Experiment gives unstrained TiSrO3 (cubic perovskite, Pm-3m) a highest zone-centre phonon of 544 cm⁻¹ (single crystal, 300 K, infrared ellipsometry). According to PBE, tetragonal TiSrO3 (-1% biaxial strain in the (001) plane) (remark: without LO-TO splitting) has a maximum zone-center phonon frequency (no LO-TO splitting) of 803 cm^-1.
At the PBEsol level, L10 FePd (space group P4/mmm) (at 10 GPa) (remark: without LO-TO splitting) shows a maximum zone-center phonon frequency (no LO-TO splitting) of 277 cm^-1.
At the PBE level, Hf2AgCd (space group P4mm) (+3% biaxial strain in the (001) plane) (remark: doubtful: differences from other cells or methods may come from unequal k-meshes, smearings or other settings; without LO-TO splitting) shows a maximum zone-center phonon frequency (no LO-TO splitting) of 154 cm^-1.
At the PBE level, Bi2YO4Cl (space group P4/mmm) (+2.25% uniaxial strain along [001], other dimensions held) (remark: without LO-TO splitting) shows a maximum zone-center phonon frequency (no LO-TO splitting) of 517 cm^-1.
At the SevenNet-0 (machine-learned potential) level, the barium aluminum zirconium oxide Ba3Al2ZrO8 (space group Cm) (remark: without LO-TO splitting) shows a maximum zone-center phonon frequency (no LO-TO splitting) of 718 cm^-1.
As measured, Ge0.25Si0.75 (diamond-type random alloy, Fd-3m) has a highest zone-centre phonon of 502 cm⁻¹ (film, 300 K, Raman scattering). According to Tersoff (force field), ordered Ge0.25Si0.75 (space group P3m1) (+2% biaxial strain in the (10-10) plane) (remark: without LO-TO splitting) has a maximum zone-center phonon frequency (no LO-TO splitting) of 505 cm^-1.
At the PBEsol level, ScNbH2 (space group Pmmm) (+0.8% uniaxial strain along [100]) (remark: without LO-TO splitting) shows a maximum zone-center phonon frequency (no LO-TO splitting) of 1444 cm^-1.
According to MACE-MPA-0 (machine-learned potential), the gallium aluminum arsenide GaAl2As3 (space group P3m1) (remark: without LO-TO splitting) has a maximum zone-center phonon frequency (no LO-TO splitting) of 337 cm^-1.
According to MACE-MPA-0 (machine-learned potential), the lutetium scandium oxide LuScO3 (space group I4/mcm) (on the lattice of BiScO3) (remark: without LO-TO splitting) has a maximum zone-center phonon frequency (no LO-TO splitting) of 705 cm^-1.
According to PET-OMat-S (machine-learned potential), TiSiC2 (space group Pm) (remark: without LO-TO splitting) has a maximum zone-center phonon frequency (no LO-TO splitting) of 785 cm^-1.
At the r²SCAN level, theta-TaN (space group P-6m2) (remark: without LO-TO splitting) shows a maximum zone-center phonon frequency (no LO-TO splitting) of 548 cm^-1.
According to PBEsol, the platinum hydride PtH4 (space group I4_1md) (-2% biaxial strain in the (001) plane) (remark: without LO-TO splitting) has a maximum zone-center phonon frequency (no LO-TO splitting) of 2293 cm^-1.